DFT results

When NiAs-type titanium monotelluride (at 3 GPa) is calculated with HSE06, the volume is 20 Å³/atom. As measured, TiTe (P63/mmc) at ambient pressure has a volume of 20.34 Å³/atom (diffraction).
We ran CHGNet 0.3.0 (machine-learned potential) on indium tungstate in Pbcn and found that its volume is 20 Å³/atom. Measurements on In2W3O12 (Pbcn) find a volume of 18.38 Å³/atom (diffraction).
When magnesium hexafluorostannate in Fm-3m is calculated with r2SCAN, the volume is 15 Å³/atom.
When HfSn3S6Se2 in P3m1 is calculated with PET-OMAD-S+D3(BJ) (machine-learned potential), the volume is 22 Å³/atom.
We ran r2SCAN on Ti3FeS6 in R-3 and found that its volume is 16 Å³/atom.
When TiPdSi2 in Pmmm is calculated with AM05, the volume is 14 Å³/atom.
We ran HSE06 on Li2BaGeSTeSe2 in Cm and found that its volume is 27 Å³/atom.
We ran MACE-MPA-0 (machine-learned potential) on LiFeSe2 in I-42d (remark: not the ground state) and found that its volume is 23 Å³/atom.
We ran r²SCAN+D3(BJ) on TiSTe in P3m1 (+2.4% biaxial strain in the (0001) plane) and found that its volume is 24 Å³/atom.
When Pd2AgAuZn in Cmcm is calculated with PBEsol, the volume is 15 Å³/atom.
We ran HSE06 on CuIn5 in P4/mmm (-1.5% biaxial strain in the (100) plane) and found that its volume is 23 Å³/atom.
We ran r2SCAN on SrFe2Ga5 in Immm (remark: doubtful) and found that its volume is 18 Å³/atom.
When Zr2Nb2Ge3 in C2/m (+1.5% (001) biaxial strain) is calculated with PBEsol, the volume is 18 Å³/atom.
When Sr6IrO in P-31m is calculated with HSE06, the volume is 40 Å³/atom.
We ran PBEsol on Ni4Sn3Sb in Cm and found that its volume is 17 Å³/atom.
We ran rev-vdW-DF2 on Sr2SBr2 in R-3m and found that its volume is 32 Å³/atom.
When Mg2Cu in P-3m1 is calculated with PET-OMat-S (machine-learned potential), the volume is 19 Å³/atom. Experimentally, Mg2Cu (Fddd) has a volume of 18.22 Å³/atom (diffraction).
When Na2BeGeP2 in P3m1 is calculated with PBEsol, the volume is 19 Å³/atom.
We ran PET-OMat-S (machine-learned potential) on hexagonal Ga2S3 in P61 and found that its volume is 23 Å³/atom. Experiment gives Ga2S3 (Cc) a volume of 21.34 Å³/atom (294 K, diffraction).
We ran MACE-MPA-0 (machine-learned potential) on Ca2SnTe3 in P-3m1 and found that its volume is 33 Å³/atom.
We ran r2SCAN on Zr3NbGa2C2 in P-3m1 (P-3m1 atomic arrangement with 17% mixed pairs) and found that its volume is 16 Å³/atom.
We ran MACE-MPA-0 (machine-learned potential) on Ba2AgCd4Al3 in P-4m2 and found that its volume is 27 Å³/atom.
When ordered Hf0.2Zr0.8Zn in P4/mmm (-1.6% strain applied along the [100] axis) is calculated with PBEsol, the volume is 18 Å³/atom.
When Au2GaSn2 in Cmc21 is calculated with PBEsol, the volume is 24 Å³/atom.